YZnPO (space group R3̄m, no. 166), (0001) surface plane; r2SCAN; ionization energy 4.39 eV
bismuth oxyselenide (space group I4/mmm, no. 139); HSE06; calculated least direct gap 2.19 eV; calculated band gap with spin-orbit coupling 0.87 eV; density 9.55 g/cm³; energy above competing phases -29 meV/atom
MgZnSeS (space group P3m1, no. 156), (112̄0) surface plane; r2SCAN+rVV10; ionization energy 6.19 eV
Cu3VS4 (space group I-42m); r2SCAN+rVV10; bulk modulus 94 GPa
CsWN2 (space group Fd-3m), neutral N vacancy, N-rich; r2SCAN; formation energy 3.01 eV
Ta₄NiB (space group P4/mcc, no. 124), (102) surface plane, treated as non-magnetic; r2SCAN (remark: perhaps lowered by a distortion); surface energy 3.12 J/m²
Ba₂ZnS₃ (space group Pnma, no. 62); r2SCAN; density 4.49 g/cm³; energy above competing phases -15 meV/atom; cohesive energy 4.35 eV/atom; vs measured: density 4.5 g/cm³ (orthorhombic, experimental)
Ca5VO6 (space group C2/m); r2SCAN+U; volume 13.1 Å³ per atom
Hf5Zr3N2 (space group C2/m), (001) surface; r2SCAN (remark: on the Hf3Zr side of (001), next to Hf and Zr); energy of H2O's fragments side by side in r2SCAN -4.16 eV
Ta4Mo3Ir (space group Pmmm), (111) surface; r2SCAN; work function 4.25 eV
LuAl3C3 (space group P63/mmc); r2SCAN; volume 12.1 Å³ per atom
Hf₁₅NbC₈N₈ (space group P1, no. 1); r2SCAN; bulk modulus 264 GPa
BaCu2Se2 (space group I4/mmm), (001) surface; r2SCAN; surface energy 0.55 J/m²
Y15CrO16(O2)8 (space group Cm), (130) surface; r2SCAN; surface energy 1.10 J/m²
Gd₃CuO₆ (space group P1̄, no. 2); harmonic phonons (r2SCAN, with PBEsol's Born charges); lowest optical phonon at Γ (negative if imaginary) by r2SCAN 73 cm⁻¹; highest phonon at Γ without the LO shift by r2SCAN 633 cm⁻¹; lowest phonon among the waves that double the cell (negative if imaginary) by r2SCAN -34 cm⁻¹; most imaginary phonon (negative, or 0 if there is none) by r2SCAN -34 cm⁻¹; top of the phonon spectrum by r2SCAN 653 cm⁻¹
ScRu₂Sb (space group Fm3̄m, no. 225); r2SCAN+rVV10; formation energy -0.67 eV per atom
BiMgCrO₅ (space group P2₁/c, no. 14); r2SCAN+rVV10; density 5.60 g/cm³; energy above competing phases 51 meV/atom; cohesive energy 4.86 eV/atom
Tl2ZrTe3 (space group P21/m), (001) surface; band alignment in G0W0 (on r2SCAN's bands); ionisation energy by G0W0 at the most stable face 4.26 eV; electron affinity by G0W0 3.79 eV
Ba3InN (space group C2/m); r2SCAN+rVV10; shear modulus 8 GPa; Young's modulus 22 GPa
La₂MgHfO₆ (space group R3̄, no. 148); an estimate of Ce³⁺'s light (PBEsol ΔSCF and a learned potential's force constants); estimated Stokes shift of Ce³⁺ 0.31 eV; estimated width of each of Ce³⁺'s two emission bands at 300 K 229 meV
Lu2UO6 (space group P2/c); r2SCAN; volume 12.1 Å³ per atom
Sc₃AsTe₃ (space group P2₁/m, no. 11); r2SCAN+rVV10; density 5.28 g/cm³; energy above competing phases 48 meV/atom; cohesive energy 4.76 eV/atom; states at Fermi level 0.11 per eV per atom
Fe₃Co (space group P4/mmm, no. 123); r2SCAN; volume 11.5 Å³ per atom
RbCu₄S₃ (space group P4/mmm, no. 123); r2SCAN; density 5.04 g/cm³; energy above competing phases 10 meV/atom; cohesive energy 3.67 eV/atom; states at Fermi level 0.47 per eV per atom; vs measured: density 4.975 g/cm³ (tetragonal, X-ray density)